SevenNet-0 (machine-learned potential) predicts that Co₃PtAl₄ (Pmmm, #47) (remark: doubtful: it relaxed to a cell whose proportions differ from the given one's by over 8%) has a wavenumber of the lowest-lying optical phonon at the Brillouin zone centre (negative if imaginary) of 50.66 cm-1.

PET-OMat-S (machine-learned potential) predicts that Ti3FeTe6 (R-3) has a wavenumber of the lowest-lying optical phonon at the Brillouin zone centre (negative if imaginary) of 68.10 cm-1.

PET-OMat-S (machine-learned potential) predicts that Co6HfTiNbSi6 (Fmm2) has a wavenumber of the lowest-lying optical phonon at the Brillouin zone centre (negative if imaginary) of 97.77 cm-1.

PET-OMat-S (machine-learned potential) predicts that Li2Cd2PSb (R3m) has a wavenumber of the lowest-lying optical phonon at the Brillouin zone centre (negative if imaginary) of 41.33 cm-1.

SevenNet-l3i5 (machine-learned potential) gives Au2Ag3 (I4/mmm) a wavenumber of the lowest-lying optical phonon at the Brillouin zone centre (negative if imaginary) of 41.61 cm-1.

GGA-PBEsol predicts that InAl₂As₃ (Imm2, #44) (uniaxially strained by +2% along [001], zero transverse strain) has a wavenumber of the lowest-lying optical phonon at the Brillouin zone centre (negative if imaginary) of 66.15 cm-1.

SevenNet-0 (machine-learned potential) gives Cu₃In₂Bi (Amm2, #38) a wavenumber of the lowest-lying optical phonon at the Brillouin zone centre (negative if imaginary) of 24.34 cm-1.

GGA-PBEsol gives W₃Ge₄ (I4/mmm, #139) a wavenumber of the lowest-lying optical phonon at the Brillouin zone centre (negative if imaginary) of 108.6 cm-1.

GGA-PBEsol predicts that W₄Mn₃ (R3̄m, #166) has a wavenumber of the lowest-lying optical phonon at the Brillouin zone centre (negative if imaginary) of 118.1 cm-1.

GGA-PBEsol gives AgBiF₄ (Pmn2₁, #31) a wavenumber of the lowest-lying optical phonon at the Brillouin zone centre (negative if imaginary) of 34.98 cm-1, a mean electronic dielectric constant ε_∞ of 3.631 and a directionally averaged long-wavelength refractive index of 1.905.

rVV10 predicts that C₄H₃Cl₂NS (P2₁/c, #14) (1.5 GPa) has a wavenumber of the lowest-lying optical phonon at the Brillouin zone centre (negative if imaginary) of 24.92 cm-1.

PET-OMat-S (machine-learned potential) predicts that MgLa₂NbO₆ (R3̄, #148) has a wavenumber of the lowest-lying optical phonon at the Brillouin zone centre (negative if imaginary) of 51.94 cm-1.

rVV10 gives C₁₂H₆Se₆ (C2/c, #15) (4 GPa) a wavenumber of the lowest-lying optical phonon at the Brillouin zone centre (negative if imaginary) of 48.43 cm-1.

PET-MAD-S 1.6 (machine-learned potential) predicts that Pt₄Cu₂InGa (P4/mmm, #123) has a wavenumber of the lowest-lying optical phonon at the Brillouin zone centre (negative if imaginary) of 24.74 cm-1.

SevenNet-l3i5 (machine-learned potential) gives W₂NbGe₂ (P4/mbm, #127) a wavenumber of the lowest-lying optical phonon at the Brillouin zone centre (negative if imaginary) of 65.99 cm-1.

PET-OMat-S (machine-learned potential) gives TaWMo₂Co₁₂ (P6̄m2, #187) a wavenumber of the lowest-lying optical phonon at the Brillouin zone centre (negative if imaginary) of 100.7 cm-1.

GGA-PBEsol gives MnAlPb (P4/nmm, #129) a wavenumber of the lowest-lying optical phonon at the Brillouin zone centre (negative if imaginary) of 69.56 cm-1.

rVV10 predicts that C₂H₇N₃O₂ (P1̄, #2) (1 GPa) has a wavenumber of the lowest-lying optical phonon at the Brillouin zone centre (negative if imaginary) of 76.35 cm-1.

SevenNet-l3i5 (machine-learned potential) predicts that UReB₃ (P6₃/mmc, #194) ((0001) plane strained biaxially by +2.4%) has a wavenumber of the lowest-lying optical phonon at the Brillouin zone centre (negative if imaginary) of 93.23 cm-1.

SevenNet-l3i5 (machine-learned potential) predicts that Zr₂TiCrN₄ (Imma, #74) has a wavenumber of the lowest-lying optical phonon at the Brillouin zone centre (negative if imaginary) of -65.06 cm-1.

SevenNet-l3i5 (machine-learned potential) predicts that Ru4IrPdGe2 (P-4m2) has a wavenumber of the lowest-lying optical phonon at the Brillouin zone centre (negative if imaginary) of -70.16 cm-1.

Stillinger-Weber (force field) gives Cd₃Hg₂STe₄ (R3m, #160) a wavenumber of the lowest-lying optical phonon at the Brillouin zone centre (negative if imaginary) of 26.76 cm-1.

MACE-MPA-0 (machine-learned potential) predicts that Hf₅MoCu₂ (I4/mmm, #139) has a wavenumber of the lowest-lying optical phonon at the Brillouin zone centre (negative if imaginary) of 32.45 cm-1.

GGA-PBEsol gives ZnSiPSb (Cc, #9) a wavenumber of the lowest-lying optical phonon at the Brillouin zone centre (negative if imaginary) of 68.37 cm-1.

HSE06 predicts that ReNi₄ (I4/m, #87) has a wavenumber of the lowest-lying optical phonon at the Brillouin zone centre (negative if imaginary) of 172.2 cm-1.

r²SCAN gives HfAu₄Hg (C2/m, #12) (remark: doubtful: it relaxed to a cell whose proportions differ from the given one's by over 8%) a wavenumber of the lowest-lying optical phonon at the Brillouin zone centre (negative if imaginary) of 57.32 cm-1.

EAM (force field) predicts that Zr₄W (I4/m, #87) has a wavenumber of the lowest-lying optical phonon at the Brillouin zone centre (negative if imaginary) of 86.14 cm-1.

MEAM (force field) predicts that Co₉Cu₅ (Amm2, #38) has a wavenumber of the lowest-lying optical phonon at the Brillouin zone centre (negative if imaginary) of 101.2 cm-1.

SevenNet-l3i5 (machine-learned potential) gives NiRuCu₃ (Imm2, #44) a wavenumber of the lowest-lying optical phonon at the Brillouin zone centre (negative if imaginary) of 70.47 cm-1.

r²SCAN predicts that indium beta-alumina (InAl₁₁O₁₇) ((101̄0) plane strained biaxially by -1%) has a wavenumber of the lowest-lying optical phonon at the Brillouin zone centre (negative if imaginary) of 40.46 cm-1, a mean electronic dielectric constant ε_∞ of 3.072 and a directionally averaged long-wavelength refractive index of 1.753.

GGA-PBEsol predicts that CrFeH (Pmma, #51) has a wavenumber of the lowest-lying optical phonon at the Brillouin zone centre (negative if imaginary) of 182.8 cm-1.

GGA-PBEsol gives c-boron nitride ((111) plane strained biaxially by -2%) a wavenumber of the lowest-lying optical phonon at the Brillouin zone centre (negative if imaginary) of 1056 cm-1, a mean electronic dielectric constant ε_∞ of 4.602, a directionally averaged long-wavelength refractive index of 2.145 and a birefringence n_∥ − n_⊥ relative to the optic axis of 0.032. Experiment gives unstrained BN (hexagonal layered (hBN), P63/mmc) a size of the birefringence of 0.9 (single crystal, at 250 nm, optically negative, imaging spectroscopic ellipsometry). Experiment gives unstrained BN (zincblende, F-43m) an electronic permittivity of 4.46 (300 K) and a refractive index of 2.117 (nominally at 540-590 nm).